Calculated properties

With DFT-HSE06, we obtain for Mo₂SeI₂ (P1) a computed lowest direct bandgap of 1.93 eV.
Calculations on ReInO₄F₂ (P-1) with DFT-HSE06 yield a computed lowest direct bandgap of 5.14 eV.
With DFT-HSE06, we obtain for PdCs₂I₅Br (I4mm) a computed lowest direct bandgap of 0.52 eV.
With DFT-HSE06, we obtain for GaBe₃AsTe₃ (R3m) a computed lowest direct bandgap of 2.03 eV.
Calculations on V₂RbSbO₈ (C2/m) (spin-unpolarized) with DFT-r2SCAN yield a computed lowest direct bandgap of 3.45 eV.
With DFT-PBE, we obtain for CrAsS₄ (P2/c) a computed lowest direct bandgap of 0.24 eV.
Calculations on AgSbSe2 (R-3m) with HSEsol yield a computed lowest direct bandgap of 0.92 eV, a computed SOC-corrected band gap of 0.11 eV, a ρ_calc of 7.01 g cm⁻³ and a decomposition energy ΔEd (compound minus competing phases) of 31 meV/atom. Experiment gives it a density of 6.6 g/cm³ (rhombohedral). Experiment gives AgSbSe2 (Fm-3m) a band gap of 0.58 eV (298 K).
With DFT-HSE06, we obtain for lead hydroxide iodide (P3m1) a computed lowest direct bandgap of 3.55 eV.
With DFT-HSE06, we obtain for BiSr₃N (Pm-3m) a computed lowest direct bandgap of 0.94 eV, a ρ_calc of 5.68 g cm⁻³ and a decomposition energy ΔEd (compound minus competing phases) of -153 meV/atom. In experiments on it, the band gap is 0.89 eV (powder, diffuse reflectance).
With DFT-HSE06, we obtain for Ti₂Ca₂Ba₃O₉ (R-3m) a computed lowest direct bandgap of 4.13 eV.
Calculations on SnAsPS (Pmn2₁) with DFT-HSE06 yield a computed lowest direct bandgap of 0.97 eV.
With DFT-r2SCAN, we obtain for W₂NiO₆ (P4₂/mnm) a computed lowest direct bandgap of 0.71 eV.
With DFT-HSE06, we obtain for CdIBr (P3m1) a computed lowest direct bandgap of 3.23 eV.
Calculations on NaKSO₄ (P3m1) with DFT-HSE06 yield a computed lowest direct bandgap of 6.98 eV, a ρ_calc of 2.64 g cm⁻³ and a decomposition energy ΔEd (compound minus competing phases) of 15 meV/atom.
Calculations on YH₂BO₄ (Fdd2) with DFT-HSE06 yield a computed lowest direct bandgap of 6.79 eV, a ρ_calc of 4.13 g cm⁻³ and a decomposition energy ΔEd (compound minus competing phases) of 55 meV/atom.
With DFT-HSE06, we obtain for Pb₂BaCl₆ (P-3m1) a computed lowest direct bandgap of 5.08 eV.
With DFT-HSE06, we obtain for BaRa₂TeO₆ (Pc) a computed lowest direct bandgap of 4.85 eV.
Calculations on potassium lutetium sulfide (P6₃/mmc) with DFT-HSE06 yield a computed lowest direct bandgap of 4.03 eV.
Calculations on Rb₃BF₆ (Fm-3m) with DFT-PBE yield a computed lowest direct bandgap of 5.98 eV.
With DFT-HSE06, we obtain for BiAgTeBr₂ (Cmcm) a computed lowest direct bandgap of 1.66 eV.
Calculations on InAlTe2 (I4/mcm) with DFT-HSE06 yield a computed lowest direct bandgap of 0.26 eV.
Calculations on barium cadmium tantalate (P-3m1) with DFT-r2SCAN yield a computed lowest direct bandgap of 4.25 eV.
Calculations on Ta₂SrTl₂O₇ (C2/m) with DFT-HSE06 yield a computed lowest direct bandgap of 3.66 eV.
Calculations on Mg₄Mn₅As₆O₂₄ (Pc) with r2SCAN+U yield a computed lowest direct bandgap of 2.60 eV.
Calculations on MgSeO3·H2O (Pmn21) with r2SCAN+rVV10 yield a computed lowest direct bandgap of 5.15 eV.
Calculations on AlSbF₆ (R-3) with DFT-HSE06 yield a computed lowest direct bandgap of 6.03 eV.
With DFT-HSE06, we obtain for Ag₂KAsSe₄ (I-42m) a computed lowest direct bandgap of 1.02 eV.
With DFT-HSE06, we obtain for AuSbTe (C2/c) a computed lowest direct bandgap of 0.70 eV.
With DFT-HSE06, we obtain for OsK₂O₂Cl₄ (I4/mmm) a computed lowest direct bandgap of 3.34 eV.
Calculations on Cs₃Si₃P₅ (Pmm2) with HSEsol yield a computed lowest direct bandgap of 0.94 eV, a ρ_calc of 3.64 g cm⁻³ and a decomposition energy ΔEd (compound minus competing phases) of 111 meV/atom.
Calculations on Tc₂NiO₈ (C2/c) with DFT-HSE06 yield a computed lowest direct bandgap of 4.10 eV.
Calculations on Co₂CuNaO₄ (P-3m1) with r2SCANh yield a computed lowest direct bandgap of 2.86 eV and a ρ_calc of 5.89 g cm⁻³.